Calculated properties

Within LAK, B1 NaI is found to have an elastic stiffness coefficient c$_{44}$ of 8.5 GPa and an elastic stiffness coefficient c$_{66}$ of 8.5 GPa. When it is measured, the C44 is 7.33 GPa (300 K).